Formula & Space group & System & Method & Result & measured \\
\hline
Co-Cu-Al compound CoCuAl & P3m1, #156 & - & DFT (PBEsol) & mass density 6.882 g cm⁻³; average nearest-neighbor distance ⟨d_NN⟩ 2.467 Å; lattice parameter along the a axis 2.632 Å; cell parameter along the c axis 6.009 Å; mean bond length between the Cu site and its 12 nearest neighbours 2.593 Å & - \\
Cd2InPO2 & I4/mmm, #139 & - & DFT (PBEsol) & mass density 6.466 g cm⁻³; average nearest-neighbor distance ⟨d_NN⟩ 2.315 Å; lattice parameter along the a axis 4.207 Å; cell parameter along the c axis 11.68 Å; mean bond length between the Cd site and its 4 nearest neighbours 2.243 Å & - \\
PbSiGe2 & R3m & - & DFT (PBE) & mass density 5.797 g cm⁻³; average nearest-neighbor distance ⟨d_NN⟩ 2.513 Å; lattice parameter along the a axis 4.225 Å; cell parameter along the c axis 21.15 Å; mean bond length between the Pb site and its 4 nearest neighbours 2.715 Å & - \\
NbWO5 & Pmmm & - & DFT (PBEsol) & mass density 6.305 g cm⁻³; average nearest-neighbor distance ⟨d_NN⟩ 1.914 Å; lattice parameter along the a axis 3.822 Å; cell parameter along the b axis 3.864 Å; cell parameter along the c axis 12.72 Å & - \\
LiH & P63/mmc & - & DFT (PBEsol) & mass density 0.720 g cm⁻³; average nearest-neighbor distance ⟨d_NN⟩ 1.868 Å; lattice parameter along the a axis 3.236 Å; cell parameter along the c axis 4.044 Å; mean bond length between the H site and its 4 nearest neighbours 1.907 Å & LiH (cubic, Fm-3m): density 0.78 g/cm³ (298 K) \\
alpha-zirconium monosilicide & - & - & DFT (PBEsol) & mass density 5.729 g cm⁻³; average nearest-neighbor distance ⟨d_NN⟩ 2.589 Å; lattice parameter along the a axis 6.944 Å; cell parameter along the b axis 3.774 Å; cell parameter along the c axis 5.278 Å; mean bond length between the Zr site and its 7 nearest neighbours 2.768 Å & density 5.56 g/cm³ (B27 orthorhombic), a = 6.968, b = 3.778, c = 5.291 Å (diffraction, on the paper's own axes) \\
hafnium ruthenium silicide (HfRuSi) & F-43m, #216 & - & DFT (PBEsol) & mass density 9.592 g cm⁻³; average nearest-neighbor distance ⟨d_NN⟩ 2.586 Å; lattice parameter along the a axis 5.972 Å; mean bond length between the Hf site and its 4 nearest neighbours 2.586 Å & - \\
stannic sulfide & I-42d, #122 & - & PBE+D3(BJ) & mass density 3.842 g cm⁻³; average nearest-neighbor distance ⟨d_NN⟩ 2.421 Å; lattice parameter along the a axis 5.489 Å; cell parameter along the c axis 10.49 Å; shortest interatomic distance involving Sn 2.421 Å & SnS2 (berndtite, P-3m1): density 4.5 g/cm³ (synthetic) \\
ordered In0.5Ga0.5Se & P4/mmm, #123 & - & DFT (r2SCAN) & mass density 6.181 g cm⁻³; average nearest-neighbor distance ⟨d_NN⟩ 2.837 Å; lattice parameter along the a axis 4.027 Å; cell parameter along the c axis 5.674 Å; mean bond length between the Se site and its 6 nearest neighbours 2.844 Å & - \\
tantalum tungsten carbide (TaWC) & P3m1, #156 & - & DFT (PBEsol) & mass density 16.14 g cm⁻³; average nearest-neighbor distance ⟨d_NN⟩ 2.133 Å; lattice parameter along the a axis 3.073 Å; cell parameter along the c axis 4.739 Å; mean bond length between the Ta site and its 3 nearest neighbours 2.164 Å & - \\
praseodymium gallium carbide (Pr3GaC) & Pm-3m, #221 & - & DFT (PBE) & mass density 6.861 g cm⁻³; average nearest-neighbor distance ⟨d_NN⟩ 2.686 Å; lattice parameter along the a axis 4.961 Å; mean bond length between the Ga site and its 12 nearest neighbours 3.508 Å & - \\
lanthanum silicide (La5Si3) & I4/mcm, #140 & - & DFT (PBE) & mass density 5.792 g cm⁻³; average nearest-neighbor distance ⟨d_NN⟩ 3.014 Å; lattice parameter along the a axis 8.013 Å; cell parameter along the c axis 13.91 Å; mean radius of the first coordination shell around the lanthanum site 3.201 Å & density 5.828 g/cm³ (X-ray), a = 7.953, c = 14.04 Å (Cr5B3 type) \\
Nb2CSi & R-3m, #166 & - & DFT (PBEsol) & mass density 6.752 g cm⁻³; average nearest-neighbor distance ⟨d_NN⟩ 2.311 Å; lattice parameter along the a axis 3.137 Å; cell parameter along the c axis 19.55 Å; mean bond length between the Nb site and its 3 nearest neighbours 2.163 Å & - \\
beta-LiAl & Fd-3m & -0.75% biaxial strain in the (001) plane & DFT (PBEsol) & mass density 1.797 g cm⁻³; average nearest-neighbor distance ⟨d_NN⟩ 2.731 Å; shortest Li nearest-neighbour distance 2.731 Å; maximum first-shell bond length around lithium 2.731 Å; strain along the (001) plane normal 0.830 % & unstrained LiAl (δ, cubic, Fd-3m): density 1.725 g/cm³ \\
GeSi5N8 & I-4 & - & DFT (PBEsol) & mass density 3.904 g cm⁻³; average nearest-neighbor distance ⟨d_NN⟩ 1.750 Å; lattice parameter along the a axis 6.499 Å; cell parameter along the c axis 6.548 Å; mean bond length between the Ge site and its 4 nearest neighbours 1.833 Å & - \\
lanthanum lead niobium oxide (LaPb2NbO6) & Pmm2, #25 & - & DFT (PBE) & mass density 6.753 g cm⁻³; average nearest-neighbor distance ⟨d_NN⟩ 2.094 Å; lattice parameter along the a axis 4.002 Å; cell parameter along the b axis 8.070 Å; cell parameter along the c axis 5.652 Å; mean bond length between the La site and its 5 nearest neighbours 2.344 Å & - \\